DFT results

delafossite silver aluminium oxide (space group R-3m) by r²SCAN → magnetic moment 0.0 μB per atom
Sc3AsTe3 (space group P21/m), (001) surface by r²SCAN (remark: on (001), O next to Sc, H to Sc and Te) → barrier to splitting adsorbed H2O in r2SCAN 1.02 eV, barrier to splitting gaseous H2O in r2SCAN 0.13 eV, energy of H2O's fragments side by side in r2SCAN -0.06 eV, transition-state energy for splitting H2O in r2SCAN 0.134 eV
ordered LiBa0.5Sr0.5H3 (space group P4/mmm) by HSE06 → volume 12 Å³ per atom
Ba2CuS3 (barium copper sulfide) (space group Immm), (001)-oriented surface by r²SCAN → surface energy 0.3 J/m²
intermetallic Hf2Ga (space group I4/mcm), (110)-oriented surface by r²SCAN → surface energy 2.2 J/m²
potassium calcium fluorocarbonate (KCa(CO3)F) (space group P-6m2) by r²SCAN → density 2.64 g/cm³, energy above competing phases 0 meV/atom, cohesive energy 5.47 eV/atom
intermetallic ScNiZn (space group Cmcm), (041)-oriented surface, no spin by r²SCAN → surface energy 1.6 J/m²
CuHgSeCl (space group Pbam) by r²SCAN → volume 24 Å³ per atom; vs measured: volume = 23.54 Å³/atom (diffraction)
Ca5Ir3O12 (calcium iridium oxide) (space group P-62m), (10-10)-oriented surface by RPBE → adsorption energy of H by RPBE -1.33 eV
HfTi2N2 (space group C2/m) by r²SCAN → shear modulus 130 GPa, Young's modulus 326 GPa
CeRh2As2 (cerium rhodium arsenide) (space group P4/nmm) by r²SCAN → largest atomic moment 0.90 μB, magnetisation 0.05 T, size of the spin polarisation at Fermi level 8 %, lead of parallel spins over the best other order -13 meV per magnetic atom
Sc2SiSe (space group Cmcm) by r²SCAN+rVV10 → formation energy -1.4 eV per atom
intermetallic LuCuIn (space group P-62m) by r²SCAN → magnetic moment 0.0 μB per atom
InTaS2 (indium tantalum sulfide) (space group P-6m2) by r²SCAN+rVV10 → formation energy -1.0 eV per atom
InGeSe3 (space group R-3) by HSE06 → calculated band gap 1.4 eV
MnAs2O6 (space group P-31m), (10-12)-oriented surface by r²SCAN+U → adsorption energy of H2O on a metal or metalloid ion -0.91 eV, adsorption energy of CO on a metal or metalloid ion -0.50 eV, adsorption energy of CO on a metal or metalloid ion less that of H2O 0.41 eV
Sr23PbHf4O32 (strontium lead hafnium oxide) (space group Cmmm) by r²SCAN0 → formation energy -3.1 eV per atom
TiGe (titanium germanide) (space group Pnma), (211)-oriented surface by r²SCAN → work function 4.1 eV
BiGeTe3 (space group P-31m) by vdW-DF-cx → calculated band gap of a free layer 1.05 eV
W (space group Im-3m), dilute Cu solute by r²SCAN → heat of solution of Cu on W's site 1.58 eV, heat of solution of Cu on W's site at saturation 1.58 eV, change of volume by one atom of Cu on W's site -3.0 Å³, binding energy of Cu on W's site with a vacancy 0.27 eV
Ti2SnO5 (titanium tin oxide) (space group P2_1/m) by r²SCAN → shear modulus 34 GPa, Young's modulus 80 GPa
Bi2GeO5 (space group Cmc2_1) by r²SCAN → depth of the self-trapped hole's level 1.16 eV, hole self-trapping energy 0.38 eV, depth of the level of a hole self-trapped on O 0.00 eV
CdMnAl4Se8 (space group P-4) by r²SCAN → formation energy -1.0 eV per atom
MgRh2Sb (space group Fm-3m), (221) surface by r²SCAN+rVV10 → work function 4.1 eV